{"formula": "tetragonal Cd5S2Se2Te", "sg": "#119", "case": "-1.5% strain applied along the [001] axis", "xc": "DFT-PBEsol", "lattice parameter along the a axis [Å]": 4.328, "lattice parameter c [Å]": 29.58, "crystallographic density Dx [g/cm3]": 5.463, "mean nearest-neighbour distance [Å]": 2.601, "minimum first-shell coordination distance d_min of Se [Å]": 2.631, "maximum first-shell bond length around selenium [Å]": 2.634}
{"formula": "cubic Cu2O", "sg": "#224", "measured": "volume 12.96 Å³/atom (diffraction)", "xc": "LDA+U", "average volume per atom [Å³/atom]": 12.5}